First-principles data

crystal & symmetry & case & functional & remark & result & experiment \\
\hline
TaMo$_2$O$_6$ & P4$_2$nm & - & r2SCAN+U+rVV10 & - & density 7.35 g/cc; decomposition energy (negative if stable) 16 meV atom⁻¹ & - \\
M'-terbium orthotantalate & - & - & r2SCAN & - & volume 12.3 Å³ per atom & - \\
Rb$_2$AgHg$_2$Cl$_8$ & C2/m & - & r2SCAN+rVV10 & - & enthalpy of formation -1.27 eV per atom & - \\
K$_2$TeO$_4$ & I4/mmm & - & r2SCAN & - & volume 14.9 Å³ per atom & K2TeO4 (Pnma): volume = 18.52 Å³/atom (diffraction) \\
Ba$_2$Ca$_2$Zn & I4/mmm & - & r2SCAN+rVV10 & - & max. atomic moment 0.08 μ_B; magnetization 0.02 T; absolute DOS spin polarization at E$_F$ 13 % & - \\
Zn$_{16}$Si$_{16}$Sb$_{31}$N & C2 & (31$\bar{1}$) slab & r2SCAN & may be polar & surface formation energy 0.63 J m⁻² & - \\
SrPd$_4$Bi$_{12}$ & Im$\bar{3}$ & (111) slab & r2SCAN+rVV10 & - & surface formation energy 0.71 J m⁻² & - \\
CrSi & P2$_1$3 & - & r2SCAN & - & bulk modulus B 160 GPa & - \\